Computed values

Task: estimate the PBEsol result for the TiTaGe$_{2}$Si$_{2}$ (110) surface (F222) (8.4 Å slab).
Answer: E$_{surf}$ 2.3 J/m²

Q: What does HSE06@PBE give for ferroelectric LiTaO3 (R3c)?
A: The calculated band gap is 5.7 eV.
In experiments on it, the band gap is 4.53 eV (powder, diffuse reflectance).

Task: estimate the LDA result for a sheet of MoPBr (R3m) (1 layer) (remark: doubtful).
Answer: ionization potential 3.7 eV

Task: estimate the PET-OMat-S (machine-learned potential) result for ordered PtSi$_{0.75}$Ge$_{0.25}$ (Pm).
Answer: volume per atom 16 Å³/atom

Q: What does r²SCAN+rVV10 give for the (010) surface of niobium oxide Nb$_{2}$O$_{5}$ (Pmmn) (6.4 Å slab)?
A: The E$_{surf}$ is 1.0 J/m².

Task: estimate the HSE06 result for Cd4SeSTe2 (Pm) (remark: doubtful: it includes the strain energy of another functional's geometry).
Answer: Cd$_{2}$STe–Cd$_{2}$SeTe mixing energy (P3m1 endmembers as reference) -0.387 meV/atom

Task: estimate the LDA result for a freestanding sheet of VCr$_{2}$Se$_{2}$Te$_{4}$ (C2/m) (1L).
Answer: magnetic moment 0.0 μB/atom

Q: What does PBE give for the intermetallic AgCuSn (001) surface (I4/mmm) (6.4 Å slab)?
A: The average distance from each atom to its closest neighbor is 2.725 angstrom, the film thickness (nucleus to nucleus) is 3.599 angstrom and the shortest interatomic distance d$_{min}$ is 2.699 angstrom.